First-principles data

rock-salt GeSe in Fm-3m | r²SCAN (remark: doubtful: the cell's symmetry or starting geometry may have kept it from a lower structure) | volume: 22 Å³ per atom [expt.: GeSe (Pnma): volume 22.57 Å³/atom (diffraction)]
Ag3MgB in P6_3/mmc, hexagonal | r²SCAN | density: 7.606 g/cm³ | mean distance to the nearest neighbour: 2.387 Å | lattice constant a: 6.354 Å | lattice constant c: 4.479 Å | mean distance from the Ag site to its 2 nearest neighbours: 2.303 Å
CdGa2SiO6 in P-3m1 | TASK | hole mass (harmonic mean over directions): 1.394 m_e
SnBaSeTe in Pmm2, orthorhombic | OFR2 | volume: 36 Å³ per atom